DFT (PBEsol) gives CsCl-type PdMg in Pm-3m a V/N of 15.6 Å3/atom. In the lab, it shows a volume of 15.19 Å³/atom (diffraction). DFT (PBE) predicts that cubic LaAlO3 in Pm-3m (uniaxially strained by -1.5% along [110]) has a V/N of 11.1 Å3/atom. Experimentally, unstrained LaAlO3 (Pm-3m) has a volume of 11.11 Å³/atom (diffraction). CHGNet 0.3.0 (machine-learned potential) gives tetragonal Ta2O5 in I4/mmm a V/N of 19.2 Å3/atom. As measured, Ta2O5 (Pmmm) has a volume of 12.73 Å³/atom (diffraction). r2SCAN meta-GGA gives cubic Ta in Im-3m a V/N of 18.1 Å3/atom. As measured, it has a volume of 18.06 Å³/atom (diffraction). r2SCAN meta-GGA predicts that scotlandite (PbSO3) has a V/N of 14.7 Å3/atom. Experiment gives it a volume of 14.77 Å³/atom (diffraction). DFT (PBEsol) predicts that B2 CoAl has a V/N of 11.2 Å3/atom. DFT (PBEsol) gives tetragonal ordered Sc0.6In0.4N in I4/mmm a V/N of 11.8 Å3/atom. DFT (PBE) predicts that SnSiO4 in F-43m has a V/N of 22.8 Å3/atom. DFT-LDA gives Sn in Pm-3m (started as R-3m) a V/N of 27.0 Å3/atom. In the lab, Sn (I41/amd) shows a volume of 27.06 Å³/atom (298 K, diffraction). r2SCAN+rVV10 gives Na2Cd3Te4 in P-43m a V/N of 33.9 Å3/atom. PET-OMAD-S (machine-learned potential) predicts that rocksalt YSe (4 GPa) has a V/N of 21.9 Å3/atom. When YSe (Fm-3m) at ambient pressure is measured, the volume is 23.19 Å³/atom (diffraction). MACE-MPA-0 (machine-learned potential) predicts that orthorhombic TiVSi2 in Immm (uniaxially strained by +1% along [001]) has a V/N of 13.7 Å3/atom. SevenNet-0+D3(BJ) (machine-learned potential) predicts that monoclinic MgZn2O3 in P2/m has a V/N of 9.8 Å3/atom. DFT (PBE) gives monoclinic B2Nb2SO7 in Cm (ε_biax = -1% in the (010) plane) a V/N of 10.3 Å3/atom. PET-OMat-S (machine-learned potential) gives monoclinic PtIrGeSi in Pm a V/N of 15.6 Å3/atom. SevenNet-l3i5 (machine-learned potential) gives tetragonal BaMoSb2 in I4/mmm a V/N of 31.2 Å3/atom.